Computed values

As measured, MnS (Fm-3m) at ambient pressure has a volume of 17.82 Å³/atom (diffraction). α-MnS (space group Fm-3m) (pressurized to 6 GPa) was studied in SevenNet-l3i5 (machine-learned potential) (remark: not the ground state), where its V/N equals 15.2 Å³ per atom.

Within PBEsol, TiNbTa<sub>2</sub>N<sub>4</sub> (space group P3m1) is found to have a density of states within about 0.4 eV of the Fermi energy of 0.306 states/eV per atom.

NiCo<sub>3</sub>Si<sub>8</sub> (space group I4/mmm) ((001) biaxial strain, ε<sub>∥</sub> = +2.25%, ε<sub>⊥</sub> = 0) was studied in PBE, where its density of states within about 0.4 eV of the Fermi energy equals 0.285 states/eV per atom, its strain energy per atom equals 14.31 meV atom⁻¹ and its direction-averaged in-plane stress σ<sub>ip</sub> (positive for tension) equals 7.424 GPa.

Within PBE+D3(BJ), Sb3B5N8 (space group P3m1) is found to have a V/N of 11.6 Å³ per atom.

InGa3S4 (space group P3m1) was studied in PBE+D3(BJ), where its elastic stiffness c13 equals 11.98 GPa, its elastic stiffness c33 equals 37.18 GPa, its elastic stiffness c44 equals 10.71 GPa and its ν<sub>H</sub> equals 0.249.

Within PBE, AlBiO<sub>3</sub> (space group R3m) ([11-20] axis strained uniaxially by -0.75%) is found to have a hole effective mass (harmonic mean over directions) of 1.417 m0, a strain energy per atom of 0.365 meV atom⁻¹ and a σ (uniaxial, tension positive) of -1.246 GPa.

Within RPBE, VZr<sub>3</sub>N<sub>4</sub> (space group Pm-3m) is found to have a density of states within about 0.4 eV of the Fermi energy of 0.256 states/eV per atom and a highest spin magnetic moment among all atomic sites of 1.946 Bohr magnetons.

Measurements on Cd0.25Zn0.75S (alloy, P63mc) find a band gap of 3.2 eV (film, optical absorption). Within PBE0, ordered Cd<sub>0.25</sub>Zn<sub>0.75</sub>S (space group Pm) (-1.6% isotropic strain within the (100) plane) is found to have a calculated energy gap of 3.44 eV.

In experiments on unstrained CaTiO3 (orthorhombic perovskite, Pnma), the band gap is 3.46 eV. CaTiO3 (space group R3m) (on the lattice of SrTiO3) was studied in B3LYP, where its calculated energy gap equals 4.17 eV.

Ga<sub>4</sub>Hf (space group Im-3m) was studied in PET-OMat-S (machine-learned potential), where its V/N equals 24.3 Å³ per atom.

A sheet of GeBiSbTe4 (-1.5% uniaxial strain along a shortest lattice vector) was studied in PBEsol (remark: doubtful), where its conduction band minimum below the vacuum level equals 4.16 eV.

PbAl2TiO6 (space group I-42m) was studied in LDA, where its formation energy from the elements equals -2.68 eV per atom.